Computed values

formula & symmetry & case & theory & remark & result & observed \\
\hline
Zr4GeC2P & P-6m2 & - & GGA-PBEsol & - & volume 16 Å^3/atom & - \\
rock-salt CdS & Fm-3m & +1% biaxial strain in the (110) plane, other dimensions held & HSE & - & theoretical direct gap E$_g$,dir 2.596 eV; E$_{strain}$ 2.297 meV atom⁻¹; average in-plane normal stress (+ tensile, − compressive) 1.774 GPa & unstrained CdS (P63mc): band gap = 2.4 eV (295 K) \\
Ga$_3$WTi$_4$ & P4/mmm, tetragonal & - & PET-OMat-S (machine-learned potential) & - & C$_{11}$ 134.1 GPa; C$_{12}$ 155.3 GPa; C$_{13}$ 100.7 GPa; C$_{33}$ 170.2 GPa; C$_{44}$ 59.71 GPa & - \\
Mg$_2$HgS$_2$Te & P3m1, trigonal & - & PET-MAD-S 1.6 (machine-learned potential) & - & volume 27 Å^3/atom & - \\
AlInZr$_2$ & I$\bar{4}$m2, tetragonal & - & GGA-PBEsol & without LO-TO splitting & top zone-centre optical mode 274 cm^-1 & - \\
Ga$_2$Sc$_2$AlN$_5$ & R$\bar{3}$m, rhombohedral & - & GGA-PBEsol & without LO-TO splitting & top zone-centre optical mode 699 cm^-1 & - \\
BiLi$_2$NaI$_6$ & R3, rhombohedral & biaxially strained by +1.5% in the (0001) plane & GGA-PBEsol & - & wavenumber of the lowest-lying optical phonon at the Brillouin zone centre (negative if imaginary) 37.18 cm^-1; direction-averaged optical dielectric constant 5.153; n$_{avg}$ (long-wavelength limit, mean over directions) 2.270; Δn (n$_e$ − n$_o$) -0.025 & - \\
Fe$_2$Mn & Cmcm, orthorhombic & biaxially strained by -1.2% in the (100) plane & PET-OMat-S (machine-learned potential) & - & volume 10 Å^3/atom & - \\
GeSe$_2$ (germanium(IV) selenide) & I$\bar{4}$2d, tetragonal & (110) biaxial strain, ε$_∥$ = +3%, ε$_⊥$ = 0 & PET-MAD-S 1.6 (machine-learned potential) & - & E$_{strain}$ 8.218 meV atom⁻¹; average in-plane normal stress (+ tensile, − compressive) 1.475 GPa & - \\
AlZnMgEu & F$\bar{4}$3m, cubic & P = 1.5 GPa & HSE & - & theoretical E$_{gap}$ 0.0 eV & - \\
Rh$_4$Pt$_3$Ir & R$\bar{3}$m, rhombohedral & P = 4.5 GPa & r²SCAN & - & near-Fermi-level density of states (DOS, window half-width ≈ 0.2 eV) 1.428 states/eV per atom & - \\
AlBiSe & P21/m & -1.2% uniaxial strain along [010] & r2SCAN+D3(BJ) & - & E$_{strain}$ 0.933 meV atom⁻¹; uniaxial stress σ (positive in tension) -0.837 GPa & - \\
Pt$_3$Ta & Fmmm, orthorhombic & - & EAM (force field) & - & volume 16 Å^3/atom & Pt3Ta (Pmmn): volume = 15.39 Å³/atom (diffraction) \\
zinc-blende BP & F-43m & -1.6% uniaxial strain along [001] & GGA-PBEsol & - & E$_{strain}$ 2.919 meV atom⁻¹; uniaxial stress σ (positive in tension) -5.029 GPa & - \\
Ag$_3$Ti & P6$_3$/mmc, hexagonal & biaxially strained by -2% in the (0001) plane & EAM (force field) & - & volume 17 Å^3/atom & - \\
tiemannite (mercury(II) selenide) & - & biaxially strained by +1% in the (110) plane & TPSSh & - & volume 31 Å^3/atom & unstrained HgSe (F-43m): volume = 27.98 Å³/atom (diffraction) \\
Ga3AlP2Sb2 & Cmm2 & +4.5% uniaxial strain along [001], other dimensions held & BLYP & - & theoretical E$_{gap}$ 0.0 eV & - \\
RbCsH$_2$S$_2$ & Pm, monoclinic & biaxially strained by +0.75% in the (100) plane & HSE & doubtful: the differences between the cells may be largely numerical noise or rounding; without LO-TO splitting & top zone-centre optical mode 2684 cm^-1 & - \\
SnLiRbCl$_6$ & P312, trigonal & P = 2 GPa & HSE & - & theoretical direct gap E$_g$,dir 4.508 eV & - \\
Al$_3$InPAs$_3$ & Pmm2, orthorhombic & P = 2 GPa & HSE & - & theoretical E$_{gap}$ 1.9 eV & - \\
MoAs2 & Cmc21 & - & r²SCAN & - & incompressibility 152 GPa & - \\
As$_4$Se$_5$ & P2$_1$/m, monoclinic & keeping the As$_4$S$_5$ lattice & r2SCAN+D3(BJ) & without LO-TO splitting & top zone-centre optical mode 260 cm^-1 & - \\
Si$_4$Ge$_3$C & P$\bar{4}$3m, cubic & - & TM & - & near-Fermi-level density of states (DOS, window half-width ≈ 0.4 eV) 0.114 states/eV per atom; enthalpy of mixing ΔH$_{mix}$ from the F$\bar{4}$3m end members SiC and SiGe 259.2 meV atom⁻¹ & - \\
Au$_3$Pt & P4/mmm, tetragonal & - & r²SCAN & - & a-axis lattice constant 2.902 Å; lattice parameter c 8.028 Å; ρ$_{calc}$ 19.30 g/cc; nearest-neighbor distance averaged over all atoms 2.852 Å; avg. distance from Au to its 12 NNs 2.889 Å & - \\